Crystal	Space group	Case	measured	Functional	Remark	Result
rhombohedral Hf$_2$N$_2$ClBr	R3m, #160	neutral vacant Hf site (site 2 of 2), periodic cell with 24 atoms	-	vdW-DF-C09	-	total spin magnetic moment of the cell 2 μ_B; largest single-site spin moment (m$_{max}$) 0.411 μ_B
rhombohedral ordered Sn$_{0.2}$Si$_{0.8}$C	R3m, #160	neutral vacant Sn site, periodic cell with 40 atoms	-	DFT (PBE)	-	mean outward relaxation of the nearest neighbours around the defect -0.017 Å; maximum displacement of a host atom from its unrelaxed position 0.175 Å
tetragonal ordered In$_{0.5}$Ga$_{0.5}$Se	P4/mmm, #123	(110) face, film thickness 11.5 Å	-	vdW-DF-C09	-	E$_{vac}$ − E$_F$ 4.72 eV
SrCa3Al6O13	R3m	-	-	SevenNet-l3i5 (machine-learned potential)	-	atomic volume 15.6 A^3/atom
Ca2AgSi	Amm2	-	-	DFT (PBE)	-	atomic volume 25.5 A^3/atom
orthorhombic NbTiO$_4$	Cmmm, #65	(100) face, film thickness 9.9 Å	-	CHGNet 0.3.0 (machine-learned potential)	-	E$_{surf}$ 0.58 J m⁻²
tetragonal NbC	I4/mmm, #139	S incorporated on the C sublattice, 25% S doping, +1.6% biaxial strain in the (001) plane	-	DFT (PBE)	-	DOS near E$_F$ (about ±0.4 eV) 0.450 states/eV per atom
face-centered cubic Au	-	(311) face, film thickness 11.1 Å	Au (Fm-3m): mean surface energy 1.35 J/m²	PET-OMat-S (machine-learned potential)	-	E$_{surf}$ 0.80 J m⁻²
C14 YMg$_2$	-	-	formation enthalpy -42.61 kJ/mol (calorimetry)	PET-OMat-S (machine-learned potential)	-	E$_{form}$ -0.08 eV per atom
orthorhombic ZrHfSnBaO$_6$	Fmm2, #42	-	-	r2SCAN meta-GGA	doubtful	hole effective mass (harmonic mean over directions) 2.056 m_e
LuScY2O6	Cm	-	-	r2SCAN meta-GGA	-	highest zone-center phonon frequency of the computed cell 653.3 1/cm
wurtzite CdTe	-	(10$\bar{1}$0) face, film thickness 12.1 Å	CdTe (F-43m): electron affinity 4.28 eV (p-type)	r2SCAN meta-GGA	-	conduction band minimum below the vacuum level 3.87 eV